At the HSEsol level, the Y-Ru-In compound Y3Ru2In in P4/mmm (+2% uniaxial strain along [100]) shows a volume per atom of 21.3 Å³ per atom. According to HSE06 hybrid DFT, hexagonal CdS has an E_form of -0.75 eV atom⁻¹. When it is measured, the formation enthalpy is -144.3 kJ/mol (wurtzite, 298 K). At the r2SCAN+rVV10 level, the W-Co-Cu compound WCoCu in I4mm (on the lattice of WRuCu) shows an electronic density of states near the Fermi level (within about 0.2 eV) of 0.667 states/eV per atom and an average Fermi velocity of 1.586 10⁵ m/s. According to HSE06 hybrid DFT, the W-Ni compound WNi2 in C2/m has an E_form of 0.17 eV atom⁻¹. According to DFT (PBEsol), Sc3Pt4Zn2 in C2/m has a softest optical mode frequency at q = 0 (negative if unstable) of 47.59 1/cm. According to PET-OMAD-S (machine-learned potential), SnHfO4 in Cc has a volume per atom of 28.9 Å³ per atom. At the r2SCAN+D3(BJ) level, In2Sr3O4Te2 in R-3m (at 4.5 GPa) (remark: doubtful: it relaxed to a cell whose proportions differ from the given one's by over 8%) shows a volume per atom of 18.9 Å³ per atom. At the EAM (force field) level, D019 Co3Mo shows a volume per atom of 12.2 Å³ per atom. Experimentally, Co3Mo (P63/mmc) has a volume of 11.69 Å³/atom (diffraction).